crystal; space group; case; theory; remark; volume [Å³/atom]; experiment
STeZn₂; #156; -; Stillinger-Weber (force field); -; 24.1; -
alpha-titanium; #194; -2.4% biaxial strain in the (0001) plane; GFN1-xTB (tight binding); -; 17.8; unstrained Ti (P63/mmc): volume 17.66 Å³/atom (diffraction)
Si₃Sn; #164; -1.5% biaxial strain in the (10-10) plane; GFN1-xTB (tight binding); -; 23.7; -
Cu₅NiSn₂; #38; at 2.5 GPa; PET-OMat-S (machine-learned potential); -; 13.8; -
LuNi₅; #191; -; SevenNet-l3i5 (machine-learned potential); -; 13.2; volume 13.39 Å³/atom (diffraction)
BiCuSe₂; #59; -; PBE+D3(BJ); -; 23.0; -
CoFeMn₂; #25; +1% uniaxial strain along [001]; PBE; doubtful; 10.5; -
MgFeCr4O8; Imm2; -; PBE; -; 10.6; -
MoO₆W; #99; -0.8% biaxial strain in the (001) plane; PBE; -; 14.4; -
AuInO2; P4mm; -; LDA; -; 13.1; -
CaO₆SrTi₂; #123; -; PBEsol; -; 11.6; -
zinc-blende GaSb; F-43m; -; PBE; -; 30.0; -
Al₂CS; #160; -; PBE; -; 15.8; -
HfO₈Zr₃; #25; +2.4% biaxial strain in the (100) plane; PET-OMat-S (machine-learned potential); -; 11.8; -
rock-salt RbF; Fm-3m; -; r2SCAN; -; 22.1; volume 22.43 Å³/atom (diffraction)
N₄Nb₃Ta; #6; +1% uniaxial strain along [010]; PBE; -; 13.1; -
Cu₂GaMnSe₄; #82; +0.8% biaxial strain in the (001) plane; PBE; -; 22.7; -
1T-hafnium diselenide; -; -0.5% biaxial strain in the (0001) plane; r2SCAN+rVV10; -; 25.0; -
rock-salt GeC; Fm-3m; -; rev-vdW-DF2; -; 10.5; -
Cs2Ni3P2I2; Fmm2; -; PBEsol; -; 28.4; -
As2S2Te; I41md; -; r2SCAN+D3(BJ); -; 27.6; -
Au₃Ge₄PdSr₂; #24; -; PBEsol; -; 20.6; -
CoNiSi₂; #26; -1.6% biaxial strain in the (001) plane; PET-OMat-S (machine-learned potential); -; 11.7; -
Al₈Cu₃Pt; #21; +1.5% biaxial strain in the (001) plane; PBEsol; -; 15.1; -